First-principles data

DFT-r2SCAN run on orthorhombic Li3NdMg2Pt3 (space group Amm2, #38) finished: formation energy = -0.69 eV per atom
DFT-r2SCAN run on monoclinic CsSnF5 (space group C2/m, #12) finished: modulus of elasticity in shear = 14 GPa, elastic modulus = 36 GPa
DFT-r2SCAN run on FeVO4 (space group I41md) finished: atomic volume = 9.9 Å^3/atom; vs lab value: FeVO4 (Cmcm): volume = 11.86 Å³/atom (diffraction)
DFT-PBE run on tetragonal NaAgO (space group I4/mmm, #139) finished: density = 4.55 g/cm3, energy relative to the most stable decomposition products = -38 meV atom⁻¹, atomization energy per atom = 3.06 eV per atom
DFT-r2SCAN run on orthorhombic YPd (space group Cmcm, #63) finished: atomic volume = 22.3 Å^3/atom
rev-vdW-DF2 run on monoclinic SrAu2Br8 (space group C2/m, #12) finished: formation energy = -0.58 eV per atom
DFT-r2SCAN run on orthorhombic NaEuOs4P4 (space group Cmmm, #65) finished: maximum local magnetic moment = 6.71 μ_B, magnetisation μ0M = 0.47 T, absolute value of the spin polarization at EF = 18 %, energetic preference for ferromagnetism over the lowest-lying alternative ordering = 1 meV per magnetic atom
DFT-PBE run on monoclinic Cs3AcCl6 (space group P21/c, #14) finished: calculated Eg = 5.10 eV
DFT-PBE run on monoclinic NaGd2F7 (space group P21, #4) finished: atomic volume = 13.9 Å^3/atom
r2SCAN+U+V run on tetragonal WMoF6 (space group P4/mmm, #123), element: Mo finished: average Hubbard interaction ⟨U⟩ by the linear-response (LR) method at the r2SCAN level = 4.40 eV, average metal–ligand intersite Hubbard V from linear response (r2SCAN) = 1.70 eV
DFT-r2SCAN run on orthorhombic La2Pt2Zn (space group Immm, #71) finished: atomic volume = 22.8 Å^3/atom
r2SCAN+rVV10 run on B3 magnesium monosulfide finished: magnetic moment per atom = 0.00 μB/atom
r2SCAN, of the electrons alone run on hexagonal NaHg2O2I (space group P6222, #180) finished: optical refractive index = 2.229, refractive index anisotropy (Δn) = 0.192
r2SCAN+U run on rhombohedral CoFe2CrO6 (space group R3, #146) finished: energetic preference for ferromagnetism over the lowest-lying alternative ordering = -96 meV per magnetic atom
r2SCAN+rVV10 run on trigonal ThC7 (space group P-3m1, #164), nonmagnetic calculation finished: density = 5.59 g/cm3, atomization energy per atom = 7.60 eV per atom, electronic density of states at the Fermi level N(EF) = 0.152 per eV per atom
DFT-r2SCAN run on tetragonal TiTa2Co4RuB2 (space group P4/mbm, #127) finished: maximum local magnetic moment = 1.08 μ_B, magnetisation μ0M = 0.38 T, absolute value of the spin polarization at EF = 70 %, energetic preference for ferromagnetism over the lowest-lying alternative ordering = 6.9 meV per magnetic atom